First-principles data

compound & space group & case & method & remark & result & expt. \\
\hline
KCu4Ge2 & R-3m & (0001) surface plane & DFT-r2SCAN & - & work function 1.6 eV & - \\
beta1-NdMg3 & - & - & DFT-r2SCAN & - & volume 25 Å³ per atom & volume = 25.23 Å³/atom (diffraction) \\
La2ThSi2 & P4/mbm & (100) surface & r2SCAN+rVV10 & - & surface energy 1.3 J/m² & - \\
tetragonal CsN3 & I4/mcm & - & r2SCAN+rVV10 & - & calculated band gap 4.5 eV & - \\
β-Y2Si2O7 & C2/m & - & DFT-r2SCAN & - & mean surface energy of the equilibrium shape 1.30 J/m²; share of the equilibrium shape on its main form of face 40 %; flatness of the equilibrium shape 1.24; elongation of the equilibrium shape 1.2; sphericity of the equilibrium shape 0.91; formation energy of a 5 nm particle -3.365 eV per atom & - \\
Ca3O2(CN2) & P-3m1 & - & DFT-r2SCAN & - & magnetic moment 0.0 μB per atom & - \\
CsCaSb & P4/nmm & H_i center & r2SCAN+rVV10, against HSE06's band edges & - & defect's donor level, below the conduction-band bottom 1.30 eV; interstitial hydrogen's acceptor level above the valence-band top 1.07 eV; defect's deepest level, from the nearer band edge 1.07 eV & - \\
pyrochroite Mn(OH)2 & P-3m1 & - & r2SCAN+rVV10 & - & density 3.41 g/cm³; energy above competing phases 3 meV/atom; cohesive energy 4.18 eV/atom & density = 3258 kg/m³ (trigonal, 286 K) \\
BaRuO3 on BO2-ended BaZrO3 at −2% strain, with Ca in its skin & - & - & our DFT code (LDA) & - & electron barrier 1.74 eV & - \\
Tl5Se2Br & I4/mcm & - & DFT-HSE06 & - & calculated band gap 0.5 eV & - \\
CsLi3O2 & P63/mmc & - & DFT-r2SCAN & - & volume 15 Å³ per atom & - \\
CuAlS2 with 10^18.8 magnesium dopant atoms per cubic centimetre, synthesized at 650 °C with the anion share set to 1 and the copper share to 0.75 & - & - & VASP (PBEsol with hybrid band edges) & - & log10 of the holes per cm³ 14.03; log10 of the compensating charge per cm³ 18.63; supersaturation -0.135 eV & - \\
Mg2Zr & P63/mmc & H_i center & DFT-r2SCAN & - & binding energy of one added H atom 0.65 eV; volume that one added H atom takes up 1.2 Å³; change of the cell's net moment with one H atom added -0.89 μB & - \\
CdP2O6 & I-4 & - & DFT (LDA) & - & density 3.65 g/cm³ & CdP2O6 (orthorhombic, P212121): density = 3.88 g/cm³ (X-ray diffraction) \\
Na5CaDy3Cl16 & P2 & - & r2SCAN+rVV10 & 4f moments left out & magnetic moment 0.0 μB per atom & - \\
tetragonal CsReO4 & I41/a & - & DD-r2SCANH with spin-orbit coupling & - & excess of the least direct gap over the band gap by DD-r2SCANH 0.00 eV & - \\